* ZnSe [#136]: WC average volume per atom 23.5 Å³/atom; vs expt.: ZnSe (F-43m): volume = 22.76 Å³/atom (diffraction)
* Rb2K2CdBi2 [#166]: DFT (r2SCAN) (remark: without LO-TO splitting) highest-frequency Γ mode without LO–TO splitting 191 cm-1
* Zn4SeTe3 [#156]: DFT (PBEsol) electron effective mass m* 0.10 m₀
* InGaAl2P4 [#38]: DFT (PBEsol) calculated minimum direct band gap 1.287 eV
* Sc2ZnAl [P4/mmm], +3% biaxial strain in the (110) plane: WC density of states within about 0.2 eV of the Fermi energy 0.692 states/eV per atom, ⟨v_F⟩ 3.350 10⁵ m/s
* Sn3Pb5O12 [P1], +1% biaxial strain in the (001) plane, other dimensions held: DFT (PBEsol) energy difference ΔE with respect to the unstrained lattice 1.934 meV atom⁻¹, mean in-plane stress (negative in compression) 2.047 GPa
* Ni3CuSn2 [#191]: SevenNet-l3i5 (machine-learned potential) average volume per atom 16.5 Å³/atom
* Ba3In2WO9 [#164]: hybrid DFT (HSE06) calculated energy gap 3.87 eV